Calculated properties

Within WC, Ga2NAs (space group No. 156) ((0001)-plane biaxial strain: +2.4%) is found to have a calculated bandgap energy of 0.00 eV. Within DFT (PBE), an isolated sheet of In4Se3S (biaxial in-plane strain ε = +4%) (remark: doubtful) is found to have an orientationally averaged effective hole mass (harmonic average) of 2.163 m_e and an elastic strain energy of 20.71 meV/atom. In experiments on PbAs2O6 (P-31m), a = 4.87, c = 5.49 Å (PbSb2O6 type) and the density is 6.42 g/cm³ (288 K). PbAs2O6 (space group No. 162) was studied in DFT (PBEsol), where its lattice constant a equals 4.909 angstrom, its length of lattice vector c equals 5.485 angstrom, its ρ_calc equals 6.572 g cm⁻³, its mean nearest-neighbour distance equals 1.926 angstrom, its smallest first-neighbour distance of oxygen equals 1.849 angstrom and its first-shell O bond distance (max.) equals 1.849 angstrom. Within PET-OMat-S (machine-learned potential), PtAs2 (space group Pnnm) is found to have a softest optical mode frequency at q = 0 (negative if unstable) of 88.70 cm-1. Within PET-OMat-S (machine-learned potential), Tl2Ga2SbBi3 (space group No. 6) ((001)-plane biaxial strain: -2.4%) (remark: doubtful: it relaxed to a cell whose proportions differ from the given one's by over 8%) is found to have an elastic strain energy of 2.922 meV/atom and an average of the two in-plane principal stresses (tension taken as positive) of -0.645 GPa. HfTiMo2 (space group No. 10) was studied in DFT (PBEsol), where its lattice constant a equals 2.875 angstrom, its unit cell dimension b equals 4.342 angstrom, its length of lattice vector c equals 5.368 angstrom, its ρ_calc equals 10.47 g cm⁻³, its mean nearest-neighbour distance equals 2.689 angstrom and its interaxial angle β in the conventional cell equals 98.15 °. Ti4CN3 (space group No. 221) (P = 2.5 GPa) was studied in DFT (r2SCAN) (remark: without LO-TO splitting), where its highest optical phonon frequency at Γ equals 626 cm-1. Mg10Al3Cd (space group No. 8) was studied in DFT (PBE), where its ρ_calc equals 2.381 g cm⁻³, its mean nearest-neighbour distance equals 2.890 angstrom, its lattice constant a equals 15.54 angstrom, its unit cell dimension b equals 6.136 angstrom, its length of lattice vector c equals 7.202 angstrom and its interaxial angle β in the conventional cell equals 117.5 °. Within HSE06@PBE, a sheet of Ga4Se3S is found to have a calculated bandgap energy of 2.87 eV. Within DFT (PBEsol), ScIn2AlO6 (space group No. 146) is found to have an E_f of -2.47 eV atom⁻¹. When unstrained IrO2 (rutile, P42/mnm) is measured, the band gap is 0 eV (metallic, no gap). rutile-type iridium oxide ((110)-plane biaxial strain: +2%) was studied in DFT (r2SCAN), where its calculated bandgap energy equals 0.00 eV. When unstrained Si (Fd-3m) is measured, the volume is 20.02 Å³/atom (298 K, diffraction). R8 silicon ((0001)-plane biaxial strain: +1%) was studied in SevenNet-0 (machine-learned potential), where its V/N equals 18.8 Å³ per atom. Within DFT (PBE), Na2CoSnO4 (space group No. 12) ((001)-plane biaxial strain: -1%) (remark: doubtful) is found to have an electron effective mass m* of 2.14 m_e. Within DFT (PBEsol), GaGe (space group No. 119) is found to have a V/N of 18.3 Å³ per atom. Sc2B3N5 (space group No. 42) was studied in rev-vdW-DF2, where its ρ_calc equals 3.073 g cm⁻³, its mean nearest-neighbour distance equals 1.557 angstrom, its lattice constant a equals 5.792 angstrom, its unit cell dimension b equals 14.06 angstrom, its length of lattice vector c equals 5.107 angstrom and its Sc-site bond length averaged over the 3 nearest neighbours equals 2.050 angstrom. In2GaAs3 (space group No. 20) was studied in DFT (LDA), where its calculated bandgap energy equals 0.00 eV.